Calculated properties

## BaAuZn2Si (I4mm)
HSEsol+SOC results
volume per atom: 20.9 Å³ per atom

## VCoGe (P63/mmc), -2.4% biaxial strain in the (0001) plane, other dimensions held
DFT (r2SCAN) results
remark: doubtful: the average over energy may be far from the value at the Fermi level itself, and can even change the other way
near-Fermi-level density of states (DOS, window half-width ≈ 0.2 eV): 0.936 states/eV per atom

## K4 S1 Se1 (R-3m, #166)
DFT (r2SCAN) results
maximum zone-centre vibrational frequency of the computational cell: 185.8 1/cm

## PbTe (P63/mmc), +1.6% uniaxial strain along [11-20]
GFN1-xTB (tight binding) results
volume per atom: 30.2 Å³ per atom
measured: unstrained PbTe (Fm-3m): volume = 33.90 Å³/atom (diffraction)

## Br1 F3 Pd1 Rb2 (Amm2, #38)
SevenNet-l3i5 (machine-learned potential) results
Voigt–Reuss–Hill shear modulus: 7.46 GPa
Young's modulus (Voigt–Reuss–Hill average): 19.28 GPa
Poisson's ratio (Hill): 0.293
longitudinal sound speed in the polycrystalline material: 2.515 km/s
speed of sound (shear waves, polycrystal): 1.362 km/s
Debye temperature Θ_D from the average sound velocity: 155.9 K

## In2BN2As (P3m1)
DFT (r2SCAN) results
calculated band-gap energy: 0.00 eV

## Cu2 In2 S1 Se1 Te2 (C2, #5)
r2SCAN+D3(BJ)-ATM results
volume per atom: 26.1 Å³ per atom

## hafnium zirconium oxide (HfZr3O8) (C222, #21)
PBEsol+U results
m_e*: 0.62 m_e

## W10CuAg (Immm)
DFT (r2SCAN) results
Cu–neighbour distance averaged over the 14 closest atoms: 2.900 Å

## intermetallic LaScPt2Ga2 (P-3m1, #164)
DFT (r2SCAN) results
near-Fermi-level density of states (DOS, window half-width ≈ 0.2 eV): 0.586 states/eV per atom
intraband plasma frequency ω_p (isotropic average): 4.176 eV
free-carrier plasma energy in the ab plane: 4.285 eV
unscreened plasma frequency along c: 3.949 eV
product of resistivity and electron mean free path, averaged over directions: 15.14 10⁻¹⁶ Ω m²
bulk resistivity × MFP, basal plane: 15.98 10⁻¹⁶ Ω m²

## Mg2 N4 Si1 Sn1 (I-42m, #121)
DFT (r2SCAN) results
unit cell dimension a: 4.511 Å
c-axis lattice parameter: 9.483 Å
mass density: 4.327 g/cm3
mean distance to the closest neighbouring atom: 1.881 Å
distance from nitrogen to the closest atom in its first coordination shell: 1.766 Å
longest N–neighbour distance in the first coordination sphere: 1.766 Å

## As1 Cu3 S3 Se1 (R3m, #160)
r2SCAN+D4 results
formation energy per atom: -0.28 eV per atom

## platinum selenide (PtSe) (R3m, #160)
SevenNet-0 (machine-learned potential) results
volume per atom: 19.9 Å³ per atom

## Lu1 S1 Sb1 (I4/mmm, #139)
DFT (PBEsol) results
min. optical phonon freq. at Γ (imag. as negative): 34.84 1/cm

## A15-type V3Ge, uniaxial strain ε = -1.5% along [001]
hybrid DFT (HSE06) results
near-Fermi-level density of states (DOS, window half-width ≈ 0.2 eV): 0.794 states/eV per atom
E(ε) − E(0): -0.688 meV/atom
longitudinal stress in uniaxial tension (+) or compression (−): -2.505 GPa

## AsOF (Pna21), +3% uniaxial strain along [001]
r2SCAN+D3(BJ) results
remark: without LO-TO splitting
highest optical phonon frequency at Γ: 808 1/cm

## K2Mg3SnP4 (C222)
SCAN results
remark: doubtful: it includes the strain energy of another functional's geometry
formation energy per atom: -0.63 eV per atom

## wurtzite-derived Zn2PN3, uniaxial strain ε = +2% along [100]
hybrid DFT (HSE06) results
calculated band-gap energy: 4.12 eV
measured: unstrained Zn2PN3 (Cmc21): band gap = 3.7 eV (powder, diffuse reflectance)

## mercury tin selenide (HgSnSe) (Cmme, #67), +2% isotropic strain within the (001) plane
SCAN+rVV10 results
volume per atom: 27.7 Å³ per atom

## intermetallic WPd3 (I4/mmm, #139), +2% axial strain along [110] at fixed cross-section
DFT (r2SCAN) results
mean distance to the closest neighbouring atom: 2.721 Å
distance from palladium to the closest atom in its first coordination shell: 2.721 Å
longest Pd–neighbour distance in the first coordination sphere: 2.785 Å

## scandium zirconium nitride (ScZrN) (P-6m2, #187), +1.5% isotropic strain within the (11-20) plane
DFT (r2SCAN) results
unit cell dimension a: 3.220 Å
c-axis lattice parameter: 11.01 Å
mass density: 5.099 g/cm3
mean distance to the closest neighbouring atom: 2.365 Å
distance from nitrogen to the closest atom in its first coordination shell: 2.174 Å
longest N–neighbour distance in the first coordination sphere: 2.356 Å

## indium tantalum selenide (InTaSe4) (P2/c, #13), uniaxial strain ε = +1% along [100]
HISS+SOC results
remark: doubtful
calculated E_g^dir: 0.726 eV

## rubidium manganese iodide (Rb2MnI4) (I4/mmm, #139), -2.25% isotropic strain within the (001) plane
optB86b-vdW+U results
net magnetization: 0.00 μ_B/atom

## Bi2 Li2 O2 S1 Se1 (P4mm, #99)
DFT (LDA) results
direction-averaged hole mass m_h (harmonic mean): 0.758 m_e